{"formula": "C1 Co4 La1", "sg": "P6/mmm", "xc": "PBE", "lattice constant a [Å]": 5.111, "c [Å]": 6.710}
{"formula": "α-quartz GeO2", "sg": "P3221", "xc": "r²SCAN", "mean atomic volume [Å³ per atom]": 13.6, "lab value": "volume 13.54 Å³/atom (298 K, diffraction)"}